DFT results

ordered In₀.₅Al₀.₅Se in No. 122
functional: LDA
volume: 25.3 Å³ per atom

Sr₂CaCoS₆ in No. 14
functional: r²SCAN
volume: 22.1 Å³ per atom

AgAlO2 in P63/mmc, -1.2% biaxial strain in the (11-20) plane
functional: PET-OMAD-S (machine-learned potential)
volume: 10.8 Å³ per atom
experiment: unstrained AgAlO2 (P63/mmc): volume 11.09 Å³/atom (diffraction)

brookite (titanium dioxide), +1.5% strain applied along the [100] axis
functional: r²SCAN
volume: 10.8 Å³ per atom
experiment: unstrained TiO2 (Pbca): volume 10.72 Å³/atom (diffraction)

Ru2NiAl3 in P4/mmm, +1.6% uniaxial strain along [001]
functional: AM05
volume: 12.8 Å³ per atom

HgCd3Se4 in R3m
functional: Stillinger-Weber (force field)
volume: 27.8 Å³ per atom

ilmenite lithium niobate
functional: SCAN+rVV10
volume: 10.9 Å³ per atom
experiment: volume 11.26 Å³/atom (diffraction)

SbRuO3 in Pm-3m
functional: BEEF-vdW
volume: 12.6 Å³ per atom

ZrTaS₂Te₂ in No. 156, -3.6% strain applied along the [11̄00] axis
functional: r2SCAN+D3(BJ)
volume: 24.2 Å³ per atom

La₃AgO₆ in No. 10
functional: vdW-DF2
volume: 16.9 Å³ per atom

MgSc₄Ag₂Zn in No. 166
functional: PBEsol
volume: 19.7 Å³ per atom

C₅H₈Te₃ in No. 15, under 6 GPa pressure
functional: HSE06+D3
volume: 11.3 Å³ per atom

Y3NbO7 in Cmcm, +1.6% biaxial strain in the (001) plane
functional: HSE06
volume: 13.3 Å³ per atom

Sc₆Se₅ in No. 12
functional: PET-MAD-S 1.6 (machine-learned potential)
volume: 21.1 Å³ per atom

Ti3Sb in Pm-3n, -1.6% biaxial strain in the (001) plane
functional: PET-OMat-S (machine-learned potential)
volume: 17.4 Å³ per atom
experiment: unstrained Ti3Sb (Pm-3n): volume 17.76 Å³/atom (diffraction)

niobium carbide in No. 187, +0.8% strain applied along the [0001] axis
functional: r²SCAN
volume: 11.6 Å³ per atom
experiment: unstrained NbC (Fm-3m): volume 11.16 Å³/atom (diffraction)

Ni₂CuAl₄ in No. 166
functional: r2SCAN+rVV10
volume: 14.7 Å³ per atom

hexagonal InGaO₃ in No. 194
functional: optB88-vdW
volume: 12.1 Å³ per atom
experiment: volume 11.42 Å³/atom (diffraction)

Sr₈InN₄ in No. 166
functional: BLYP
volume: 31.8 Å³ per atom

Pb₂Ge₃C in No. 156
functional: r²SCAN
volume: 24.4 Å³ per atom

InB₄PSb₄ in No. 82
functional: MACE-MPA-0 (machine-learned potential)
volume: 19.3 Å³ per atom

InGa₅P₂As₄ in No. 6
functional: GFN1-xTB (tight binding)
volume: 23.6 Å³ per atom

Al5PtNi2 in I4/mmm
functional: HSE06
volume: 13.3 Å³ per atom

UIrGa₅ in No. 123
functional: HSE06
volume: 17.6 Å³ per atom
experiment: volume 17.96 Å³/atom (diffraction)

B3 beryllium selenide, -1% biaxial strain parallel to (111)
functional: r²SCAN
volume: 17.0 Å³ per atom

VAgZn₆ in No. 123
functional: PBEsol
volume: 14.0 Å³ per atom

ilmenite-type nickel titanate
functional: rigid-ion Morse (force field)
volume: 10.4 Å³ per atom
experiment: volume 10.08 Å³/atom (diffraction)

Sm2O2Se in P-3m1
functional: HSEsol
volume: 18.0 Å³ per atom
experiment: volume 18.36 Å³/atom (diffraction)

MnNi₅ in No. 189
functional: MEAM (force field)
volume: 11.2 Å³ per atom

HfRuGe in No. 62, -0.5% biaxial strain parallel to (100)
functional: PBEsol
volume: 16.1 Å³ per atom

stibnite antimony trisulfide, +0.75% biaxial strain parallel to (100)
functional: MACE-MPA-0+D3(BJ) (machine-learned potential)
volume: 24.2 Å³ per atom
experiment: unstrained Sb2S3 (Pnma): volume 24.37 Å³/atom (diffraction)

FePt6Cu in I4/mmm
functional: MACE-MPA-0 (machine-learned potential)
volume: 14.9 Å³ per atom